Cu1 Li2 Sb1 (Cmcm, No. 63) | DFT (r2SCAN) | shear modulus G: 20 GPa | modulus of elasticity: 52 GPa
ScZr2 (R-3m) | DFT (r2SCAN) | shear modulus G: 37 GPa | modulus of elasticity: 97 GPa
cubic perovskite SrTaO₃ (Pm3̄m, No. 221) | DFT (r2SCAN) | shear modulus G: 88 GPa | modulus of elasticity: 231 GPa
F6 Na2 Ti1 (R3, No. 146) | DFT (r2SCAN) | shear modulus G: 16 GPa | modulus of elasticity: 40 GPa
C1 N3 Zr4 (Pm3̄m, No. 221) | DFT (r2SCAN) | shear modulus G: 172 GPa | modulus of elasticity: 421 GPa
A15 Nb₃Al | DFT (r2SCAN) | shear modulus G: 32 GPa | modulus of elasticity: 90 GPa
Cd1 Cs2 Te2 (Ibam, No. 72) | r2SCAN+rVV10 | shear modulus G: 5 GPa | modulus of elasticity: 13 GPa
Ge1 Pd5 Tl1 (P4/mmm, No. 123) | DFT (r2SCAN) | shear modulus G: 49 GPa | modulus of elasticity: 132 GPa
eskolaite (Cr₂O₃) | DFT (r2SCAN) | shear modulus G: 118 GPa | modulus of elasticity: 304 GPa; vs experiment: shear modulus = 129 GPa, Young's modulus = 314 GPa (experimental value quoted through Pina et al.)
Tc3 Ti1 (Fm3̄m, No. 225) | DFT (r2SCAN) | shear modulus G: 124 GPa | modulus of elasticity: 323 GPa
Al1 Ga1 Ni1 O4 (P4₁22, No. 91) | r2SCAN+U+rVV10 | shear modulus G: 106 GPa | modulus of elasticity: 276 GPa
Si5As2 (C2/m) | DFT (r2SCAN) | shear modulus G: 41 GPa | modulus of elasticity: 101 GPa